compound  space group  system  method  remark  result  measured
Zn4InGaO7  P63/mmc, no. 194  -1.2% isotropic strain within the (11-20) plane  DFT (PBEsol)  -  calculated smallest direct gap 0.993 eV  -
KNaBaSn  F-43m  -  TASK  -  mean electron mass 0.41 electron masses  -
Hf4Al2CB  P-3m1  -  PET-MAD-S 1.6 (machine-learned potential)  -  shear modulus (Hill average) 85.88 GPa; Young's modulus (Hill average) 205.3 GPa; elastic constant C11 221.7 GPa; elastic constant C12 48.60 GPa; elastic constant C13 63.52 GPa; elastic constant C33 215.6 GPa  -
zinc monoxide  R3m, no. 160  -  DFT (r2SCAN)  -  energy of formation -1.63 eV per atom  ZnO (P63mc): formation enthalpy = -83.17 kcal/mol (powder, 298 K, inactive, BET 0.5 m2/g)
NbTe2Br2  P-1, no. 2  +4.5% biaxial strain in (001), no Poisson relaxation  r2SCAN+D3(BJ)  -  lowest optical phonon at the zone centre (negative if imaginary) 45.74 cm⁻¹  -
Ca4Sc4Ga2O13  I-42m, no. 121  -  DFT (r2SCAN)  -  energy of formation -3.08 eV per atom  -
BN  F-43m  +2.4% uniaxial strain along [001], other dimensions held  DFT (r2SCAN)  -  energy relative to the unstrained cell 8.183 meV/atom; uniaxial stress, positive in tension 19.16 GPa  -
V6Mo  R-3, no. 148  -3% isotropic strain within the (0001) plane  DFT (PBEsol)  without LO-TO splitting  top optical phonon 277 cm⁻¹  -
GaAlB2N4  Pm, no. 6  +3% biaxial strain in (010), no Poisson relaxation  hybrid DFT (HSE06)  -  calculated band gap 4.88 eV  -
LiAgAl2Te3Se  Cm, no. 8  -  PET-OMat-S (machine-learned potential)  -  transverse speed of sound in a polycrystal 1.846 km/s; elastic Debye temperature 200.2 K  -
Ta2Ti3Ir  R-3m  -  hybrid DFT (HSE06)  -  calculated band gap 0.00 eV  -
NaMgAsO4  I-4, no. 82  -  DFT (r2SCAN)  doubtful  hole mass (harmonic mean over directions) 5.903 m_e  -
PtPd2  P-3m1, no. 164  +2% isotropic strain within the (0001) plane  HSE12s  -  lowest optical phonon at the zone centre (negative if imaginary) 85.12 cm⁻¹  -
barium zinc oxide  Cmcm, no. 63  -  r2SCAN+D3(BJ)-ATM  without LO-TO splitting  top optical phonon 652 cm⁻¹  -
RhPd  P-3m1, no. 164  -  vdW-DF3-opt1  -  density of states within about 0.2 eV of the Fermi level 1.926 states/eV per atom; mean Fermi velocity 2.640 10⁵ m/s  -
In4SbP3  P-43m, no. 215  -  DFT (PBEsol)  -  shear modulus (Hill average) 26.96 GPa; Young's modulus (Hill average) 70.08 GPa; highest zone-centre vibration of the computed cell 296.4 cm⁻¹; energy of mixing from InP and InSb in the F-43m structure 41.34 meV/atom; Poisson's ratio (Hill average) 0.299; Vickers hardness (empirical estimate) 4.071 GPa  -
BaSrPdMg  R3m, no. 160  -  hybrid DFT (HSE06)  doubtful  mean Fermi velocity 3.984 10⁵ m/s  -
strontium monoaluminate  Pnma, no. 62  -  MACE-MPA-0 (machine-learned potential)  -  volume 10.5 Å³ per atom  SrAl2O4 (P21): volume = 13.71 Å³/atom (diffraction)
BiCrF6  R-3  -  PBEsol+U  -  volume 14.1 Å³ per atom  -
Ba3Li2Zn  P4/mmm, no. 123  -  PET-OMAD-S (machine-learned potential)  -  shear modulus (Hill average) 9.30 GPa; Young's modulus (Hill average) 22.48 GPa; elastic constant C11 23.29 GPa; elastic constant C12 7.69 GPa; elastic constant C13 7.29 GPa; elastic constant C33 24.69 GPa  -
LaBiAl2O6  R3, no. 146  +3% biaxial strain in (0001), no Poisson relaxation  DFT (r2SCAN)  -  mean distance to the nearest neighbour 2.031 Å; shortest distance from Al to its first shell of neighbours 1.904 Å; longest distance from Al to its first shell of neighbours 2.005 Å  -
IrRh2Zn  Cmmm, no. 65  -  hybrid DFT (HSE06)  without LO-TO splitting  top optical phonon 245 cm⁻¹  -
Cu3AsS4  P-43m, no. 215  under uniaxial strain of +1% in the [110] direction  DFT-LDA  -  density of states within about 0.2 eV of the Fermi level 0.323 states/eV per atom  -
In4AlP3Sb2  Imm2, no. 44  -  DFT (r2SCAN)  -  volume 28.1 Å³ per atom  -